First-principles data

Mn2CoGe (F-43m, #216) by rSCAN (remark: doubtful: the run may have ended in a false, metastable or unconverged electronic or spin state) -> magnetic moment 2.23 μB/atom [measured: saturation moment per atom 0.7475 μB (polycrystal, 5 K, SQUID)]
double perovskite Sr2AlTaO6 (Fm-3m, #225), pressure: 8 GPa by DFT (PBEsol) -> volume 11.3 Å³/atom
BaSr2Al2MoO9 (P-3m1, #164) by r2SCAN meta-GGA -> theoretical band gap 1.72 eV
Al5N3O3 (Pmm2, #25) by SOGGA -> volume 11.3 Å³/atom
Cd3S2Se (Cmc2_1, #36) by PET-OMAD-S (machine-learned potential) -> volume 25.8 Å³/atom
Ba3Sr3O2S4 (Cm) by HSE06 hybrid DFT -> theoretical band gap 3.30 eV
Ti3Ag (Pm-3n) by DFT-LDA -> density of states within about 0.2 eV of the Fermi level 1.287 states/eV per atom
fcc Ir, uniaxial strain ∥ [110]: +1.6% by DFT-LDA -> volume 13.9 Å³/atom [measured: unstrained Ir (Fm-3m): volume 14.15 Å³/atom (diffraction)]